DFT results

Task: estimate the r²SCAN result for Sc8AsPBi6 [Immm].
Answer: cell volume per atom 25.2 A^3/atom

Q: What does GGA-PBEsol give for monoclinic Co2Fe2PdPtNi2 [#10]?
A: The cell volume per atom is 12.0 A^3/atom.

Task: estimate the GGA-PBEsol result for trigonal MgZnS2 [#156].
Answer: cell volume per atom 20.9 A^3/atom

Task: estimate the GGA-PBEsol result for Sc2AsPO8 [Amm2].
Answer: cell volume per atom 12.3 A^3/atom

Task: estimate the GGA-PBEsol result for monoclinic RuIr3Co [#12].
Answer: cell volume per atom 13.3 A^3/atom

Task: estimate the HSE06 result for orthorhombic KCa2BiO5 [#71].
Answer: cell volume per atom 15.4 A^3/atom

Task: estimate the HSE06 result for tetragonal CaTiO3 [I4/mcm].
Answer: cell volume per atom 11.1 A^3/atom
In experiments on it, the volume is 11.76 Å³/atom (298 K, diffraction).

Task: estimate the r²SCAN result for tetragonal SrPtAuSn2 [#129].
Answer: cell volume per atom 24.0 A^3/atom

Task: estimate the GGA-PBEsol result for Co4Ni5Cu [Cm].
Answer: cell volume per atom 10.5 A^3/atom

Task: estimate the HISS result for monoclinic Fr3YLu2S6 [#12].
Answer: cell volume per atom 28.8 A^3/atom

Task: estimate the r²SCAN result for orthorhombic Ti3TaNb2Ge4 [#38].
Answer: cell volume per atom 16.3 A^3/atom

Q: What does GGA-PBEsol give for EuOBr [P4/nmm]?
A: The cell volume per atom is 20.2 A^3/atom.
In experiments on it, the volume is 20.57 Å³/atom (diffraction).

Q: What does GGA-PBEsol give for tetragonal Co2CuAg4Al [#99]?
A: The cell volume per atom is 14.1 A^3/atom.

Q: What does GGA-PBEsol give for monoclinic Cs2SrZn2S4 [#12]?
A: The cell volume per atom is 27.0 A^3/atom.

Q: What does GGA-PBEsol give for trigonal HfNi3Zn2 [#164]?
A: The cell volume per atom is 12.8 A^3/atom.

Task: estimate the MACE-MPA-0 (machine-learned potential) result for A15 Zr3Au.
Answer: cell volume per atom 20.6 A^3/atom
In the lab, it shows a volume of 20.64 Å³/atom (diffraction).

Task: estimate the GGA-PBEsol result for tetragonal HfTiPd2Cu2Al2 [#115].
Answer: cell volume per atom 14.7 A^3/atom

Task: estimate the SevenNet-0 (machine-learned potential) result for trigonal Sr2CdO3 [#164].
Answer: cell volume per atom 16.2 A^3/atom

Q: What does MACE-MPA-0 (machine-learned potential) give for rhombohedral Ba3Sr3SnGeO2 [#166]?
A: The cell volume per atom is 29.5 A^3/atom.

Task: estimate the MACE-MPA-0 (machine-learned potential) result for triclinic CaNbO4 [#2].
Answer: cell volume per atom 14.6 A^3/atom

Task: estimate the r2SCAN-L result for tetragonal NbV5C4 [#83].
Answer: cell volume per atom 9.9 A^3/atom

Task: estimate the GGA-PBEsol result for tetragonal Sc4AsTe4 [#87].
Answer: cell volume per atom 25.6 A^3/atom

Task: estimate the HSE06+D3 result for SnSe2 [R-3m].
Answer: cell volume per atom 27.2 A^3/atom
As measured, SnSe2 (P-3m1) has a volume of 25.64 Å³/atom (diffraction).

Task: estimate the r2SCAN-L result for hexagonal Zr6RuIn2 [#189].
Answer: cell volume per atom 22.0 A^3/atom

Q: What does r²SCAN give for tetragonal BaAu3Si [#107]?
A: The cell volume per atom is 22.6 A^3/atom.

Task: estimate the MACE-MPA-0 (machine-learned potential) result for trigonal CeTi2O6 [#162].
Answer: cell volume per atom 12.4 A^3/atom
In experiments on CeTi2O6 (C2/c), the volume is 12.28 Å³/atom (diffraction).

Task: estimate the rev-vdW-DF2 result for Ca4Bi3SbSe8F4 [I4mm].
Answer: cell volume per atom 23.6 A^3/atom

Q: What does PET-OMAD-S (machine-learned potential) give for Ba2CaB2Se5S [P1]?
A: The cell volume per atom is 26.0 A^3/atom.

Q: What does HSEsol give for hexagonal MgYCu [#189]?
A: The cell volume per atom is 21.1 A^3/atom.

Q: What does r²SCAN give for monoclinic Be2Mg4Te3Se2S [#8]?
A: The cell volume per atom is 25.8 A^3/atom.

Task: estimate the MS-B86bl result for orthorhombic HgSiS [#31] (remark: doubtful: it relaxed to a cell whose proportions differ from the given one's by over 8%).
Answer: cell volume per atom 24.4 A^3/atom

Q: What does optPBE-vdW give for Pt3AgCu4 [Pmm2]?
A: The cell volume per atom is 14.4 A^3/atom.